rhombohedral Ag2Cl6Zr (space group R-3, #148), under biaxial strain of -2% in the (0001) plane by MGGAC → calculated smallest direct gap 3.046 eV
3R-tungsten(IV) sulfide (space group R3m, #160), +3.6% axial strain along [11-20] at fixed cross-section by HSE06+D3(BJ) → calculated smallest direct gap 2.085 eV [observed: unstrained WS2 (3R, R3m): smallest direct gap 2.06 eV (77 K, A exciton transition energy, exciton binding not added)]
tetragonal B2NP (space group P-4m2, #115), P = 2 GPa by r2SCAN → calculated smallest direct gap 1.571 eV
alpha-germanium(II) telluride by HSE06 → calculated smallest direct gap 1.083 eV
cubic O8SiSn6 (space group F-43m, #216), [110], [001] shear strain component = +3.38% by HSE06 → calculated smallest direct gap 2.702 eV
indium mononitride (InN), [1-100], [0001] shear strain component = +3% by r2SCAN+D3(BJ) (remark: doubtful: the gap is so narrow that the bands may be crossed or inverted) → calculated smallest direct gap 0.073 eV [observed: unstrained InN (P63mc): band gap 0.7 eV (approximate)]
InAl2N3 (space group P3m1) by GLLB-SC → calculated smallest direct gap 2.354 eV
ScAlN2 (space group R-3m), +1% biaxial strain in the (0001) plane by rVV10 → calculated smallest direct gap 1.600 eV
rhombohedral F3Li3MoO3 (space group R3, #146) by TASK → calculated smallest direct gap 5.083 eV
Zr3SSe5 (space group P3m1), at 2 GPa by HSE06+D3(BJ) → calculated smallest direct gap 1.548 eV
trigonal HgMgS2 (space group P3m1, #156) by HSE06 → calculated smallest direct gap 1.795 eV
cubic GeLiPdY (space group F-43m, #216) by r2SCAN → calculated smallest direct gap 0.989 eV
SnPtS3Se (space group Cm), +2% uniaxial strain along [001] by LDA → calculated smallest direct gap 0.938 eV
Al5P4As (space group Imm2), at 8 GPa by HSE06 → calculated smallest direct gap 1.955 eV
monoclinic As2BRb3 (space group C2/c, #15) by PBEsol → calculated smallest direct gap 1.727 eV
trigonal C3HfSi2 (space group P3m1, #156) by WC → calculated smallest direct gap 1.107 eV
Al5P3As2 (space group C2), on the lattice of Ga5P3As2 by DD-RSH-CAM → calculated smallest direct gap 2.700 eV
fluorite-type strontium dichloride (space group Fm-3m, #225), -2.4% axial strain along [110] at fixed cross-section by SG4 → calculated smallest direct gap 5.465 eV [observed: unstrained SrCl2 (Fm-3m): band gap 7.5 eV (Cl K and L2)]
stannite Cu2HgSnSe4 (space group I-42m), +0.5% uniaxial strain along [110] by HISS → calculated smallest direct gap 0.804 eV, energy relative to the unstrained cell 0.160 meV/atom, uniaxial stress, positive in tension 0.395 GPa [observed: unstrained Cu2HgSnSe4 (tetragonal, I-42m): band gap 0.17 eV]
HgCdSe2 (space group Cm), on the lattice of HgCdS2 by HSE06 → calculated smallest direct gap 0.886 eV
SrIn2O4 (space group Pnma) by MGGAC → calculated smallest direct gap 3.027 eV [observed: band gap 3.6 eV (tunnel structure)]
CsKAg2ZrS4 (space group P2), -1.2% biaxial strain in the (010) plane by DD-RSH-CAM → calculated smallest direct gap 4.395 eV
orthorhombic potassium metaniobate (KNbO3) (space group Amm2, #38), under biaxial strain of -1.2% in the (001) plane by LDA → calculated smallest direct gap 2.923 eV
trigonal Cd2SeTe (space group P3m1, #156) by HSE06 → calculated smallest direct gap 0.996 eV
tetragonal AlInP2 (space group P-4m2, #115), (110)-plane biaxial strain: +1.5%, cell clamped out of plane by HSE06 → calculated smallest direct gap 2.323 eV [observed: Al0.5In0.5P (alloy, F-43m): smallest direct gap 2.69 eV (film, 5 K)]
Cd3SeTe2 (space group P63mc) by HSE06 → calculated smallest direct gap 1.141 eV
chalcopyrite AGS (space group I-42d, #122), +2.4% axial strain along [110] at fixed cross-section by HSE06 → calculated smallest direct gap 2.176 eV, energy relative to the unstrained cell 3.908 meV/atom, uniaxial stress, positive in tension 2.344 GPa [observed: unstrained AgGaS2 (chalcopyrite, I-42d): band gap 2.64 eV (298 K, direct)]
K2MgH3F (space group Immm), at 4.5 GPa by PBEsol → calculated smallest direct gap 3.991 eV
Cs2RbAlF6 (space group R-3), on the lattice of Cs2RbRhF6 by vdW-DF → calculated smallest direct gap 6.210 eV
hexagonal AgBaP (space group P-6m2, #187), -4.5% axial strain along [0001] at fixed cross-section by rSCAN → calculated smallest direct gap 0.994 eV
orthorhombic Al3As4In (space group Amm2, #38) by PBEsol → calculated smallest direct gap 1.089 eV
tetragonal KNaO4Os (space group I-4, #82) by PBEsol → calculated smallest direct gap 1.411 eV